DFT results

PBEsol run on titanium monosilicide (Cmmm), vanadium incorporated on the titanium sublattice, 1-in-16 doping, with +1.2% equibiaxial strain parallel to (100) finished: electronic DOS in a window of about ±0.4 eV centered on the Fermi energy = 0.610 states/eV per atom
PBEsol run on Sr₂Bi (I4/mmm), (100) slab, 5.0 Å thick layer finished: avg. NN distance r_NN = 3.315 Å, slab thickness between the outermost nuclei = 4.367 Å, closest atom–atom distance = 3.266 Å
PBE run on MnFe2Si (Fm-3m) finished: Fermi velocity averaged over the Fermi surface = 1.352 10⁵ m/s, near-E_F spin polarization = 98.09 %, max. atomic spin moment m_s = 2.652 μB
PBEsol run on K₂PtC₂ (P3̄m1), (112̄0) slab, 12.7 Å thick layer finished: calculated energy band gap = 0.3 eV
PBE run on InAg₃ (I4/mmm) finished: atomic volume = 19 Å^3/atom [experimental value: InAg3 (Pm-3m): volume = 17.79 Å³/atom (diffraction)]
MACE-MPA-0 (machine-learned potential) run on wurtzite-derived beta-copper gallium oxide, neutral oxygen-site vacancy (VO) (site 2 of 2), 32-atom host supercell, chemical potentials taken from the elemental phases finished: defect formation enthalpy ΔH_f = 3.2 eV
PBE+D2 run on In5AlN6 (R3), C substituting for N (site 3 of 4), 1 in 12 (remark: doubtful: the moment doesn't fit the electron count, so bands are partly filled on this k-mesh) finished: total magnetization of the cell = 0.750 μB, max. atomic spin moment m_s = 0.237 μB
r2SCAN run on TaNb₂N₃ (P6̄m2), carbon incorporated on the nitrogen sublattice (CN) (next to 3 Nb and 3 Ta), 16.7% C doping finished: electronic DOS in a window of about ±0.4 eV centered on the Fermi energy = 0.247 states/eV per atom
PBEsol run on trigonal tellurium, (101̄1) slab, 9.5 Å thick layer finished: surface energy per unit area = 0.3 J m⁻²
MACE-MPA-0 (machine-learned potential) run on ditantalum boride (I4/mcm) finished: atomic volume = 14 Å^3/atom [experimental value: volume = 13.56 Å³/atom (diffraction)]
PBE0 run on ordered SnTe₀.₇₅S₀.₂₅ (Pm3̄m) (remark: doubtful: it includes the strain energy of another functional's geometry) finished: excess enthalpy over a mechanical mixture of Fm3̄m SnTe and Fm3̄m SnS = 52.90 meV per atom
PW91 run on Co, (001) film, about 12 Å thick, with Cu for the outermost Co finished: electronic DOS in a window of about ±0.2 eV centered on the Fermi energy = 1.082 states/eV per atom, near-E_F spin polarization = -70.23 %, max. atomic spin moment m_s = 1.668 μB
PBE+D3(BJ) run on Ge3Si3N8 (Pm), neutral Si vacancy (site 1 of 3), 28-atom cell finished: total magnetization of the cell = 3.996 μB, max. atomic spin moment m_s = 0.627 μB
PBE run on rock-salt niobium carbide (Fm3̄m), (001) slab, 17.7 Å thick layer finished: work function Φ = 3.6 eV [experimental value: NbC (Fm-3m): work function = 3.8 eV]
PBEsol run on Ta₃Co₃Ge₂Si (P6̄2m) finished: atomic volume = 13 Å^3/atom
PBE run on YAuGe (P6₃mc), (112̄0) slab, 4.5 Å thick layer finished: work function Φ = 4.1 eV
PBE+D3(BJ) run on ordered Hf₀.₅Zr₀.₅PCl (Pm), 2D sheet, 1L nanosheet finished: avg. NN distance r_NN = 2.562 Å, out-of-plane distance between the outermost atoms = 3.063 Å, a-axis length = 3.657 Å, lattice constant b = 6.336 Å
PBE run on ordered Sn₀.₈Ge₀.₂Se₀.₂Te₀.₈ (Cm), neutral antisite selenium on the tin sublattice (SeSn) (site 4 of 4), 30-atom host supercell, chemical potentials taken from the elemental phases (remark: doubtful: it includes the strain energy of another functional's geometry) finished: defect formation enthalpy ΔH_f = 1.3 eV
PBE run on LaNiSi₂ (Cmcm), (001) slab, 6.2 Å thick layer finished: electronic DOS in a window of about ±0.2 eV centered on the Fermi energy = 0.757 states/eV per atom
PET-OMat-S+D3(BJ) (machine-learned potential) run on InGaSSe (R3m), sheet, 4 layers finished: cleavage energy E_cl = 0.3 J m⁻²
r2SCAN run on In₃Al₃SbP₂As₃ (P31m) finished: formation energy per atom = -0.4 eV/atom
r2SCAN run on lithium bromide (I4/mmm), neutral lithium-site vacancy (VLi), 32-atom supercell at +2% equibiaxial strain parallel to (001), Br-rich growth conditions (remark: doubtful: it includes the strain energy of another functional's geometry) finished: defect formation enthalpy ΔH_f = 0.9 eV
PBE run on Pb₂MgMoO₆ (I4/m) finished: atomic volume = 13 Å^3/atom
PBEsol run on ordered SnS₁.₂₅Te₀.₇₅ (Cm), neutral antisite tellurium on the tin sublattice (TeSn) (site 1 of 3), 24-atom host supercell, chemical potentials taken from the elemental phases finished: defect formation enthalpy ΔH_f = 0.9 eV